Calculations on a K_Cs center in Cs₂NbClI₅ (I4mm, tetragonal) (25% K substitution) with DFT-PBEsol yield a near-Fermi-level density of states (DOS, window half-width ≈ 0.4 eV) of 0.743 states/eV per atom. With DFT (r2SCAN), we obtain for an Au_Pt center (site 2 of 5) in Pt₁₂GaSn₃ (P4/mmm, tetragonal) (1 in every 24 substituted) a substitutional energy of 0.7 eV. Calculations on the SrCa₂Ga (110) surface (P4/mmm, tetragonal) (film thickness 7.9 Å) with DFT-PBEsol yield a work function of 2.9 eV. With DFT-PBEsol, we obtain for a neutral V_Ag center (next to 2 Ag and 10 Au) in Au₇Ag₅ (C2/m, monoclinic) (Au-rich limit, 36-atom supercell) a formation energy of 0.8 eV. With DFT (r2SCAN), we obtain for Pt substituting for Rh in NbRhSi (Pnma) (1 in 8) a substitutional energy of 0.1 eV. With rev-vdW-DF2, we obtain for a neutral V_Te center in ordered MoSe₁.₅Te₀.₅ (R3m, rhombohedral) (24-site supercell) a theoretical E_gap (HOMO-LUMO) of 0.199 eV and a theoretical maximum gap around the Fermi energy of 0.213 eV. As measured, MoSe1.5Te0.5 (alloy, P63/mmc) has an optical gap of 1.42 eV (1 layer, photoluminescence peak). Calculations on the (100) surface of V2MoO6 (P42/mnm) (7.0 Å film) with DFT (r2SCAN) yield an E_surf of 0.6 J/m^2. Calculations on a neutral V_Zr center (site 1 of 3) in ordered Zr₁.₅Ti₁.₅TaSi₄ (Pm, monoclinic) (32-site supercell) with r2SCAN+SOC yield a near-Fermi-level density of states (DOS, window half-width ≈ 0.4 eV) of 0.410 states/eV per atom. With DFT (r2SCAN), we obtain for a neutral V_Ge center (site 1 of 2) in 4H-GeC (P6₃mc, hexagonal) (32-site supercell) an average outward displacement of the defect's nearest neighbors of 0.198 Å and a displacement d_max of the most displaced host atom of 0.212 Å. With hybrid DFT (HSE06), we obtain for the CaIrCoSi₂ (100) surface (I4̄m2, tetragonal) (film thickness 4.0 Å) a magnetic moment per atom of 0.3 μB per atom. With SevenNet-l3i5 (machine-learned potential), we obtain for a neutral Cuᵢ center in KTlCl₂ (P4/mmm, tetragonal) (32-atom simulation cell, with respect to the elemental phases) a formation energy of 1.1 eV. Calculations on NaBa₂O₆I (Fm3̄m, cubic) with PBEsol+D3 yield a theoretical bandgap of 2.6 eV. With WC, we obtain for ZrTiN (C2/m, monoclinic) a near-Fermi-level density of states (DOS, window half-width ≈ 0.2 eV) of 0.893 states/eV per atom. With SOGGA, we obtain for NiPd₂Tl (P4/mmm, tetragonal) a near-Fermi-level density of states (DOS, window half-width ≈ 0.4 eV) of 1.065 states/eV per atom, a spin polarization around the Fermi energy of -31.18 % and a largest atomic spin magnetic moment of 0.420 μ_B. Calculations on a neutral Liᵢ center in ordered SnSSe₀.₇₅Te₀.₂₅ (Pm, monoclinic) (24-atom simulation cell, with respect to the elemental phases) with r2SCAN+D3(BJ) yield a formation energy of -2.0 eV. Calculations on a Cu_Ga center in BaAu₂GaGe (Cmme, orthorhombic) (1 in every 6 substituted) with PET-OMAD-S (machine-learned potential) yield a substitutional energy of 0.9 eV. With DD-r2SCANH, we obtain for double perovskite MgLa₂GeO₆ a theoretical maximum gap around the Fermi energy of 7.065 eV and a theoretical E_gap (HOMO-LUMO) of 7.065 eV. With MACE-MPA-0 (machine-learned potential), we obtain for a neutral Sbᵢ center in LaYAsSb (R3m, rhombohedral) (28-atom simulation cell, with respect to the elemental phases) a formation energy of 2.0 eV. Calculations on a neutral V_F center in KLiRhF₆ (P312, trigonal) (27-site supercell) with DFT (r2SCAN) yield a theoretical maximum gap around the Fermi energy of 1.130 eV and a theoretical E_gap (HOMO-LUMO) of 0.040 eV. With r2SCAN+SOC, we obtain for a neutral Ti vacancy (site 2 of 2) in Ti4TaNb3C8 (C2/m) (48-atom cell) a near-Fermi-level density of states (DOS, window half-width ≈ 0.4 eV) of 0.262 states/eV per atom. Calculations on Ni3PtTiSi3 (Cmm2) with PET-OMat-S (machine-learned potential) yield a cell volume per atom of 13 Å^3/atom. With HSE12s, we obtain for an O_F center (site 3 of 3) in VB₂F₈ (C2/m, monoclinic) (12.5% O substitution) (remark: doubtful) a theoretical maximum gap around the Fermi energy of 4.862 eV. Calculations on Pt₃AuPd₂Cu₆ (I4mm, tetragonal) with EAM (force field) (remark: doubtful: it relaxed to a cell whose proportions differ from the given one's by over 8%) yield a transverse wave speed cT in a polycrystalline solid of 1.814 km/s and a Debye temperature ΘD from the average sound velocity of 257.5 K. Calculations on ordered CuIn₁.₅Ga₁.₅P₂S₂ (I222, orthorhombic) with DFT (r2SCAN) yield an electron effective mass of 0.12 m_0.